SrPd2Sn2 (space group P4/nmm) by HISS => V/N 23.1 Å³ per atom
In2ZnGeO6 (space group P4/mmm) by r²SCAN => near-Fermi-level density of states (DOS, window half-width ≈ 0.2 eV) 0.133 states/eV per atom
Ru2BaAsP (space group I4mm) by HSE12s => elastic modulus C33 102.6 GPa, elastic modulus C44 34.55 GPa, Hill-averaged Poisson ratio 0.262, polycrystalline longitudinal elastic wave velocity v_l 4.727 km s⁻¹, polycrystalline shear wave velocity 2.683 km s⁻¹, Debye temperature from elastic wave velocities 325.9 K
Ag5MgSr (space group I-4m2), ε_biax = +1% in the (001) plane, all other strains zero by GGA-PBEsol => near-Fermi-level density of states (DOS, window half-width ≈ 0.2 eV) 0.390 states/eV per atom, energy relative to the unstrained structure 2.029 meV/atom, average in-plane stress (tensile positive) 1.600 GPa
LiTlThSe3 (space group Cmcm) by GGA-PBEsol => energy at which optical absorption first reaches 10 per micrometre 2.658 eV, reflectivity R(λ = 589 nm) 29.96 %, optical constant n at 589 nm 3.418, Im(ñ) at 589 nm 0.005, optical constant n at 193 nm 1.040, Im(ñ) at 193 nm 1.750
Cu5Ni2 (space group C2/c), using the Pd2Cu5 cell parameters by GGA-PBEsol => computed E_gap 0.00 eV
PdCoFe2 (space group P-6m2) by r²SCAN => near-Fermi-level density of states (DOS, window half-width ≈ 0.2 eV) 0.931 states/eV per atom, mean Fermi velocity ⟨v_F⟩ 2.868 10⁵ m/s, spin polarisation of the electronic states near the Fermi level -71.36 %, maximum local spin moment 2.996 Bohr magnetons
CuAuPt4Co2 (space group P4mm), ε_biax = +3% in the (110) plane, all other strains zero by r²SCAN => net spin moment 0.67 μ_B/atom
zinc metasilicate (space group Amm2) by r²SCAN => V/N 13.0 Å³ per atom; vs measured: ZnSiO3 (C2/c): volume = 11.05 Å³/atom (diffraction)
CoIrSc4 (space group P4/mmm) by optPBE-vdW => ΔE_f -0.49 eV per atom
orthorhombic SiS2 (space group Ibam), -3% biaxial strain in the (010) plane by r2SCAN+D3(BJ) => median optical excitation energy 7.863 eV, energy relative to the unstrained structure 9.521 meV/atom, average in-plane stress (tensile positive) -2.089 GPa
Sc2GeTe (space group P3m1), P3m1-type order, 25% pairs of dissimilar atoms by GGA-PBEsol => V/N 22.8 Å³ per atom
BiSr2PO6 (space group Cmc2_1) by MACE-MPA-0 (machine-learned potential) => bulk modulus B 51 GPa
GeSi5 (space group P2/c), ε_biax = +3% in the (001) plane, all other strains zero by MACE-MPA-0 (machine-learned potential) => energy relative to the unstrained structure 20.64 meV/atom, average in-plane stress (tensile positive) 5.014 GPa
PbZn2SnS4 (space group Pmmm) by PET-MAD-S 1.6 (machine-learned potential) => V/N 21.2 Å³ per atom
Li3Dy3Si2Ge (space group P-62m) by GGA-PBEsol => computed E_gap 0.00 eV
AuAg3La4 (space group P4/mmm), at 2 GPa by GGA-PBEsol => near-Fermi-level density of states (DOS, window half-width ≈ 0.2 eV) 1.068 states/eV per atom
Cs2TaOCl5 (space group I4mm) by LDA => V/N 26.0 Å³ per atom
AlIn3O6 (space group R3), at 9 GPa by r²SCAN => computed direct band gap 2.806 eV
InBSbAs (space group Pmm2) by r2SCAN+D4 (remark: doubtful: it includes the strain energy of another functional's geometry) => ΔE_f 0.24 eV per atom
aluminium tetraoxycarbide (space group Cmc2_1), +4.5% shear deformation between [010] and [100] by HSE => computed E_gap 5.14 eV
Al2Cu3Ti (space group P6_3/mmc) by SevenNet-0 (machine-learned potential) => lowest optical-branch frequency at the BZ center (negative for an imaginary mode) 33.60 1/cm
CoIrOs4Si2 (space group P-4m2) by r²SCAN => elastic modulus C33 489.3 GPa, elastic modulus C44 143.6 GPa, Hill-averaged Poisson ratio 0.358, polycrystalline longitudinal elastic wave velocity v_l 5.305 km s⁻¹, polycrystalline shear wave velocity 2.494 km s⁻¹, Debye temperature from elastic wave velocities 354.4 K
carbon dioxide (space group P4_2/mnm), initial structure: P41212 by rVV10 => V/N 14.0 Å³ per atom; vs measured: CO2 (Pa-3): volume = 14.82 Å³/atom (150 K, diffraction)